Calculated properties

We ran HSE06 on PdY in Cmcm and found that its near-Fermi-level density of states (DOS, window half-width ≈ 0.2 eV) is 0.546 states/eV per atom, its average vF is 5.572 10⁵ m/s, its shear modulus (VRH average) is 28.01 GPa, its polycrystalline Young's modulus (Hill) is 75.70 GPa, its VRH Poisson's ratio is 0.351 and its speed of sound (longitudinal, polycrystalline) is 4.114 km/s. When CdTi₂ in P6₃/mmc is calculated with MS1, the near-Fermi-level density of states (DOS, window half-width ≈ 0.2 eV) is 0.538 states/eV per atom, the spin polarisation in the vicinity of the Fermi level is 26.50 % and the maximum site-projected spin moment is 1.141 Bohr magnetons. When AlCSc₂Y in P4/mmm is calculated with LDA, the near-Fermi-level density of states (DOS, window half-width ≈ 0.2 eV) is 0.321 states/eV per atom. When α-AuTi (+3% equibiaxial strain in (110), other strain components zero) is calculated with AM05, the near-Fermi-level density of states (DOS, window half-width ≈ 0.2 eV) is 0.550 states/eV per atom, the average vF is 3.883 10⁵ m/s, the E(ε) − E(0) is 32.71 meV per atom and the average in-plane stress (tensile positive) is 9.724 GPa. We ran HSE12 on AuSr₄Zn₃ in Pmm2 and found that its near-Fermi-level density of states (DOS, window half-width ≈ 0.2 eV) is 0.632 states/eV per atom. When Ag₅Mg in C2/m is calculated with r2SCAN, the near-Fermi-level density of states (DOS, window half-width ≈ 0.2 eV) is 0.255 states/eV per atom. We ran rMS-RPBEl on GaIr₂LaSi in I4mm and found that its near-Fermi-level density of states (DOS, window half-width ≈ 0.2 eV) is 0.420 states/eV per atom. We ran PBEsol on RhTa₄ in I4/m ((001) biaxial strain, ε = -3%) and found that its near-Fermi-level density of states (DOS, window half-width ≈ 0.2 eV) is 0.683 states/eV per atom, its E(ε) − E(0) is 30.66 meV per atom and its average in-plane stress (tensile positive) is -9.835 GPa. When CoCu₃Ni₃ in I4mm is calculated with PBEsol (remark: doubtful), the near-Fermi-level density of states (DOS, window half-width ≈ 0.2 eV) is 1.125 states/eV per atom. We ran BLYP on Ta3Os in Pm-3n and found that its near-Fermi-level density of states (DOS, window half-width ≈ 0.2 eV) is 0.611 states/eV per atom. When In₃Te₄ in R3̄m is calculated with rVV10, the near-Fermi-level density of states (DOS, window half-width ≈ 0.2 eV) is 0.266 states/eV per atom. When Cu₂Ga₂Y in P4/nmm is calculated with LDA (remark: doubtful), the near-Fermi-level density of states (DOS, window half-width ≈ 0.2 eV) is 0.507 states/eV per atom. In the lab, unstrained BFe2 (tetragonal CuAl2-type, I4/mcm) shows an ordered moment of 1.9 μB (for Fe). We ran r2SCAN+rVV10 on BFe₂ in I4/mcm ((001) biaxial strain, ε = +2.4%) and found that its near-Fermi-level density of states (DOS, window half-width ≈ 0.2 eV) is 0.482 states/eV per atom, its spin polarisation in the vicinity of the Fermi level is -53.89 % and its maximum site-projected spin moment is 2.491 Bohr magnetons. We ran WC on FeCoAl in P3m1 and found that its near-Fermi-level density of states (DOS, window half-width ≈ 0.2 eV) is 0.632 states/eV per atom, its spin polarisation in the vicinity of the Fermi level is 15.09 % and its maximum site-projected spin moment is 2.467 Bohr magnetons. We ran r2SCAN+rVV10 on Co₄Hf₅Mo in P4/mmm (+4.5% shear deformation between [100] and [001]) and found that its near-Fermi-level density of states (DOS, window half-width ≈ 0.2 eV) is 0.576 states/eV per atom, its spin polarisation in the vicinity of the Fermi level is 31.32 % and its maximum site-projected spin moment is 1.415 Bohr magnetons. We ran PBEsol on Ca₆La in R3̄ and found that its near-Fermi-level density of states (DOS, window half-width ≈ 0.2 eV) is 1.563 states/eV per atom. When Au₂CuSn in Fm3̄m (pressure: 4 GPa) is calculated with OFR2, the near-Fermi-level density of states (DOS, window half-width ≈ 0.2 eV) is 0.262 states/eV per atom and the average vF is 9.570 10⁵ m/s. When BaRh₂Sn in P6₃/mmc is calculated with r2SCAN, the near-Fermi-level density of states (DOS, window half-width ≈ 0.2 eV) is 0.645 states/eV per atom and the energy per atom referenced to the R3̄m structure is 4.61 meV per atom. We ran WC on Ge₄NbRu₅ in P4/mmm and found that its near-Fermi-level density of states (DOS, window half-width ≈ 0.2 eV) is 0.445 states/eV per atom. Experiment gives unstrained GeSeU (UGeTe type, I4/mmm) an ordered moment of 0.3 μB (for U). When GeSeU in I4/mmm (uniaxial ε_[001] = +1.5%, ε⊥ = 0) is calculated with PBEsol, the near-Fermi-level density of states (DOS, window half-width ≈ 0.2 eV) is 1.753 states/eV per atom, the spin polarisation in the vicinity of the Fermi level is 76.21 %, the maximum site-projected spin moment is 1.700 Bohr magnetons, the E(ε) − E(0) is 1.708 meV per atom and the applied uniaxial stress (σ > 0 for tension) is 1.812 GPa. Experiment gives MnAl (τ, P4/mmm) an ordered moment of 1.94 μB (for Mn). When MnAl in P4/mmm is calculated with r2SCAN, the near-Fermi-level density of states (DOS, window half-width ≈ 0.2 eV) is 0.520 states/eV per atom, the average vF is 5.178 10⁵ m/s, the spin polarisation in the vicinity of the Fermi level is -46.05 % and the maximum site-projected spin moment is 2.795 Bohr magnetons. We ran LDA on InSrZn in C2/m and found that its near-Fermi-level density of states (DOS, window half-width ≈ 0.2 eV) is 0.505 states/eV per atom. We ran r2SCAN+rVV10 on Mo3Co2NiSi3 in P3m1 (-2% uniaxial strain along [1-100]) and found that its near-Fermi-level density of states (DOS, window half-width ≈ 0.2 eV) is 0.517 states/eV per atom, its E(ε) − E(0) is 1.862 meV per atom and its applied uniaxial stress (σ > 0 for tension) is -2.339 GPa. When CuInPdTa in F4̄3m is calculated with vdW-DF-cx, the near-Fermi-level density of states (DOS, window half-width ≈ 0.2 eV) is 0.485 states/eV per atom, the average vF is 4.437 10⁵ m/s, the shear modulus (VRH average) is 43.22 GPa, the polycrystalline Young's modulus (Hill) is 120.0 GPa, the elastic constant C11 is 194.8 GPa and the elastic constant C12 is 171.1 GPa. When NiSi in Pmmn (+1.2% shear deformation between [100] and [001]) is calculated with LAK, the near-Fermi-level density of states (DOS, window half-width ≈ 0.2 eV) is 0.253 states/eV per atom and the average vF is 6.118 10⁵ m/s. We ran r2SCAN on Nb2Al in I4/mmm and found that its near-Fermi-level density of states (DOS, window half-width ≈ 0.2 eV) is 1.018 states/eV per atom, its average vF is 2.789 10⁵ m/s, its shear modulus (VRH average) is 48.65 GPa, its polycrystalline Young's modulus (Hill) is 132.2 GPa, its elastic constant C11 is 218.9 GPa and its elastic constant C12 is 150.8 GPa. We ran PBEsol on Cu₃MnZn₄ in P4/mmm ((100) biaxial strain, ε = -1.5%) and found that its near-Fermi-level density of states (DOS, window half-width ≈ 0.2 eV) is 0.347 states/eV per atom, its spin polarisation in the vicinity of the Fermi level is -21.30 %, its maximum site-projected spin moment is 2.653 Bohr magnetons, its E(ε) − E(0) is 3.458 meV per atom and its average in-plane stress (tensile positive) is -3.059 GPa. When AlAu in P2₁/m (uniaxial [001] strain of +1%) is calculated with r2SCAN, the near-Fermi-level density of states (DOS, window half-width ≈ 0.2 eV) is 0.220 states/eV per atom. When Au ((111) biaxial strain, ε = -1.5%) is calculated with r2SCAN, the near-Fermi-level density of states (DOS, window half-width ≈ 0.2 eV) is 0.270 states/eV per atom, the average vF is 14.26 10⁵ m/s and the average in-plane stress (tensile positive) is -2.079 GPa. We ran PBEsol on BiPdSn in R3m and found that its near-Fermi-level density of states (DOS, window half-width ≈ 0.2 eV) is 0.459 states/eV per atom. When BPt₆Sc₂ in Fm3̄m is calculated with LDA, the near-Fermi-level density of states (DOS, window half-width ≈ 0.2 eV) is 0.703 states/eV per atom. We ran revTPSS on CdPt₈ in I4/mmm and found that its near-Fermi-level density of states (DOS, window half-width ≈ 0.2 eV) is 1.058 states/eV per atom.